First-principles data

## CuInS2 [Pna21]
HSE results
volume: 21.6 Å3/atom
experimental value: CuInS2 (I-42d): volume 21.04 Å³/atom (diffraction)

## rocksalt-derived Mg$_{2}$NbN$_{3}$ [C2/m]
r²SCAN results
volume: 10.4 Å3/atom

## LuTa3O9 [P21/m]
r²SCAN results
volume: 12.1 Å3/atom

## MgSb$_{4}$Se$_{7}$ [P$\bar{3}$m1]
r2SCAN+rVV10 results
volume: 26.2 Å3/atom

## IrZnIn [Pnma]
r²SCAN results
volume: 16.6 Å3/atom

## Sn$_{2}$Te$_{5}$ (tin telluride) [C2/m]
r²SCAN results
volume: 32.1 Å3/atom

## Zr$_{3}$TlS (zirconium thallium sulfide) [Cmcm]
r²SCAN results
volume: 21.2 Å3/atom

## ZnAu$_{2}$SiO$_{4}$ [Pc]
r²SCAN results
volume: 14.1 Å3/atom

## SrGaP [Cmcm]
HSE results
volume: 24.7 Å3/atom

## LaAgOSe [P4/nmm]
r²SCAN results
volume: 20.1 Å3/atom

## NaSrTa$_{2}$O$_{6}$ (sodium strontium tantalum oxide) [Cmmm]
r²SCAN results
volume: 12.6 Å3/atom

## SrGa$_{2}$O(BO$_{3}$)$_{2}$ [R$\bar{3}$c]
HSE results
volume: 14.7 Å3/atom
experimental value: SrGa2O(BO3)2 (Cmcm): volume 11.67 Å³/atom (diffraction)